DFT results

rVV10 gives Sn2Re2S7Se (space group P3m1) a calculated band gap E<sub>g</sub> of 0.00 eV.
In experiments on AlLaO3 (R-3c), the band gap is 5.6 eV (single crystal, optical measurement). r2SCANh predicts that AlLaO<sub>3</sub> (space group P3m1) has a calculated band gap E<sub>g</sub> of 3.74 eV.
HSEsol gives a two-dimensional (2D) nanosheet of GeSb<sub>2</sub>Se<sub>4</sub> (-1% uniaxial strain in its plane, at right angles to a shortest lattice vector) (remark: doubtful: the step to a band edge, which was taken from another method's bands, may not hold here) a calculated band gap E<sub>g</sub> of 0.29 eV.
r2SCAN+D3(BJ) gives ordered AlSe<sub>0.75</sub>S<sub>0.25</sub> (space group Cm) (on the lattice of Ga4Se3S) a calculated band gap E<sub>g</sub> of 1.39 eV.
HSE06@PBE gives GeO<sub>2</sub>Zn (space group C2/m) (at 6 GPa) a calculated band gap E<sub>g</sub> of 2.57 eV.
PBE predicts that AgBr<sub>6</sub>K<sub>2</sub>W (space group Fm-3m) (at 4 GPa) has a calculated band gap E<sub>g</sub> of 0.00 eV.
LDA gives ordered Sc<sub>0.5</sub>In<sub>0.5</sub>N (space group R-3m) a calculated band gap E<sub>g</sub> of 1.76 eV.
HSE06@PBE predicts that BaF<sub>6</sub>Te (space group Fdd2) (-1% uniaxial strain along [010]) has a calculated band gap E<sub>g</sub> of 7.16 eV.
LAK predicts that AgAuS (space group Cmcm) has a calculated band gap E<sub>g</sub> of 0.76 eV.
SCAN gives HfO<sub>6</sub>Si<sub>2</sub> (space group C2) (+1.6% biaxial strain in the (001) plane) a calculated band gap E<sub>g</sub> of 5.65 eV.
In the lab, CaS (Fm-3m) shows a band gap of 4.4 eV (indirect). GW (G₀W₀@PBE) predicts that rock-salt CaS (space group Fm-3m) has a calculated band gap E<sub>g</sub> of 4.13 eV.
revPBE predicts that BiCuSeTe (space group Pmc2<sub>1</sub>) (+3% biaxial strain in the (100) plane, other dimensions held) (remark: doubtful: the gap is so narrow that the bands may be crossed or inverted) has a calculated band gap E<sub>g</sub> of 0.13 eV.
In the lab, unstrained O2Ti (rutile, P42/mnm) shows a band gap of 3.0 eV (direct). B3LYP gives rutile O<sub>2</sub>Ti (+2.25% shear strain between [100] and [001]) a calculated band gap E<sub>g</sub> of 3.65 eV.
PBE0 predicts that ordered Sc<sub>0.75</sub>In<sub>0.25</sub>N (space group P4/mmm) has a calculated band gap E<sub>g</sub> of 2.08 eV.
PBE predicts that B<sub>2</sub>S<sub>2</sub>Te (space group I4<sub>1</sub>md) (-2.4% uniaxial strain along [110]) has a calculated band gap E<sub>g</sub> of 1.69 eV.
Experiment gives unstrained VH0.5 (alloy) a band gap of 0 eV (a metal, no gap). r²SCAN gives V2H (space group C222) (-2.4% biaxial strain in the (100) plane, other dimensions held) a calculated band gap E<sub>g</sub> of 0.00 eV.
PBE+D4 predicts that In2Ga2SSe3 (space group P3m1) (+4.5% biaxial strain in the (0001) plane, other dimensions held) (remark: doubtful: the gap is so narrow that the bands may be crossed or inverted) has a calculated band gap E<sub>g</sub> of 0.06 eV.
In the lab, Cu2O (Pn-3m) shows a band gap of 2.0 eV (bulk). mBJ gives Cu<sub>2</sub>O (space group Pn-3m) a calculated band gap E<sub>g</sub> of 0.85 eV.
optB88-vdW predicts that Al<sub>2</sub>As<sub>2</sub>Na (space group R-3m) (on the lattice of NaSn2As2) has a calculated band gap E<sub>g</sub> of 0.00 eV.
In experiments on AgBr (Fm-3m), the band gap is 2.6 eV (optical excitation energy). HSE03 gives rocksalt AgBr (space group Fm-3m) a calculated band gap E<sub>g</sub> of 1.81 eV.
HSE06 predicts that Cd<sub>3</sub>Mg<sub>2</sub>O<sub>8</sub>Zn<sub>3</sub> (space group Pm) has a calculated band gap E<sub>g</sub> of 2.08 eV.
r²SCAN predicts that HfGeSi2O8 (space group I-4m2) has a calculated band gap E<sub>g</sub> of 2.24 eV.
In experiments on unstrained GeNa2S4Sr (trigonal), the band gap is 3.8 eV. HSE06@PBE gives GeNa<sub>2</sub>S<sub>4</sub>Sr (space group I-42m) (+1.5% uniaxial strain along [001]) a calculated band gap E<sub>g</sub> of 3.61 eV.
HSE06@PBE gives LuNO<sub>2</sub>Zr (space group Pmma) a calculated band gap E<sub>g</sub> of 1.96 eV.
B3LYP gives antifluorite CMg<sub>2</sub> a calculated band gap E<sub>g</sub> of 2.09 eV.
HSE03 predicts that a two-dimensional (2D) nanosheet of CdO<sub>2</sub>Pb (+2% biaxial strain in its plane) has a calculated band gap E<sub>g</sub> of 2.32 eV.
PBE gives Ca<sub>2</sub>FeO<sub>6</sub>Sb (space group P2<sub>1</sub>/m) (at 4.5 GPa) (remark: not the ground state) a calculated band gap E<sub>g</sub> of 0.00 eV.
Experiment gives LiPS4Zn (I-4) a band gap of 3.38 eV (powder, optical gap). PBE0@PBE predicts that LiPS<sub>4</sub>Zn (space group I-4) has a calculated band gap E<sub>g</sub> of 4.57 eV.
LDA (VWN) gives Ge<sub>2</sub>Sc<sub>2</sub>Te<sub>5</sub> (space group P-3m1) (P-3m1 order with 14% unlike pairs) a calculated band gap E<sub>g</sub> of 0.00 eV.
PBE0@PBE predicts that a two-dimensional (2D) nanosheet of As<sub>2</sub>Te<sub>3</sub> (-0.8% biaxial strain in its plane) has a calculated band gap E<sub>g</sub> of 1.58 eV.
In experiments on unstrained BrCl2CsPb (alloy, Pnma), the band gap is 2.88 eV. PBE0 gives BrCl<sub>2</sub>CsPb perovskite (space group P4/mmm) (+2.4% biaxial strain in the (100) plane, other dimensions held) a calculated band gap E<sub>g</sub> of 3.55 eV.
PW91 predicts that GaMg<sub>14</sub>V (space group Amm2) has a calculated band gap E<sub>g</sub> of 0.00 eV.